Calculated properties

* IrAsF6 (R-3): r2SCAN θD from the mean sound velocity 272.0 K
* Ge₄Si₅Sn (Imm2): GFN1-xTB (tight binding) θD from the mean sound velocity 350.3 K
* BaHg₂ (Imma): PBEsol θD from the mean sound velocity 112.6 K
* AgAs₂Rb₅ (R3̄m): PBEsol θD from the mean sound velocity 131.8 K
* CsCl-type PuSe: vdW-DF2 θD from the mean sound velocity 175.4 K
* Sr₂Te₃ (P1̄): PBEsol θD from the mean sound velocity 153.0 K
* Hf₅In₃ (Cmmm): r2SCAN θD from the mean sound velocity 254.4 K
* AsBiHf₂ (R3̄m): AM05 θD from the mean sound velocity 236.3 K
* CGe₂Si₇ (Imm2): PBEsol θD from the mean sound velocity 543.1 K
* CdSnTe₂ (P4/mmm), in the PbSnTe₂ lattice: r2SCAN θD from the mean sound velocity 178.7 K
* AsB₂P (I4̄2d): PBEsol θD from the mean sound velocity 824.2 K
* AlB₂InN₄ (I4̄2m): r2SCAN θD from the mean sound velocity 855.0 K
* TaPd3 (Pmmn): r2SCAN θD from the mean sound velocity 319.3 K
* Ba₃SSe₂ (P3̄m1): PBEsol θD from the mean sound velocity 224.9 K
* InAl2PSb2 (Cm): PET-OMat-S (machine-learned potential) θD from the mean sound velocity 275.1 K
* AlAu₂GaO₄ (R3̄m): r2SCAN θD from the mean sound velocity 386.1 K
* Al₂Ru (Pnma): PET-OMat-S (machine-learned potential) θD from the mean sound velocity 503.3 K; vs measured: Al2Ru (orthorhombic TiSi2 type, Fddd): Debye temperature = 520 K (ceramic, from elastic constants, ultrasonic pulse echo)
* Ag₂I₄Mg (Cmmm): PBEsol θD from the mean sound velocity 129.8 K
* GaInS₂Se (Cm): PBEsol θD from the mean sound velocity 212.9 K
* CaMg₂NiSe₄ (Fmmm): MACE-MPA-0 (machine-learned potential) θD from the mean sound velocity 329.4 K
* Ru₃Ti (I4/mmm): r2SCAN θD from the mean sound velocity 423.7 K
* C₂Si₃Sn (P3m1): HSE06 θD from the mean sound velocity 618.4 K
* ScHfPd4Si2 (Amm2): PBEsol θD from the mean sound velocity 371.9 K
* PtSi₂Ta₂ (Immm): r2SCAN θD from the mean sound velocity 393.8 K